First-principles data

## MgCdSi2P4 (I-4, #82), Cu at the Cd position
the study of a defect (r2SCAN, against HSE06's band edges) results
energy of formation of the defect with the Fermi energy at the gap centre, in the growth limit that favours it: 0.59 eV
defect formation energy at mid-gap on the lowest-energy site under the most favorable growth conditions: 0.59 eV

## chalcopyrite CuBSe2
r2SCAN+rVV10 results
shear modulus μ: 55 GPa
tensile modulus: 139 GPa

## CaGeN2 (I-42d)
r2SCAN with spin-orbit coupling results
VB-edge spin splitting Δv from r2SCAN: 0.000 meV
linear spin-splitting coefficient at the valence band maximum (r2SCAN): 0.01 eV Å
Rashba-like share of the spin pattern at the top of the valence band (r2SCAN meta-GGA): 0.00 %
r2SCAN spin splitting at the conduction band minimum: 0.000 meV
coefficient of the k-linear term in the conduction-band-edge spin splitting calculated with r2SCAN: 0.00 eV Å

## Sc5Ge2Te2 (Cmce, #64), (1 0 0) surface plane
PBEsol results
surface energy per unit area: 0.58 J/m2

## orthorhombic molybdenum digermanide
r2SCAN, at 300 K with vibrations results
r2SCAN volume at 300 K including vibrational effects: 15.83 A^3/atom
experimental value: volume 15.65 Å³/atom (diffraction)

## ordered Hf0.5Zr0.5S3 (Pm, #6)
r2SCAN+D4 results
bulk elastic modulus: 40 GPa

## MgPSe2S (C2/m, #12)
r2SCAN+rVV10 results
magnetic moment: 0.00 μ_B/atom

## PdAl3 (P21/m, #11)
r2SCAN results
density: 4.98 g/cc
formation energy with respect to competing phases: 46 meV/atom
cohesive energy Ec: 4.18 eV/atom
DOS(EF): 0.28 per eV per atom
experimental value: PdAl3 (phase not stated): density 4.583 g/cm³ (X-ray)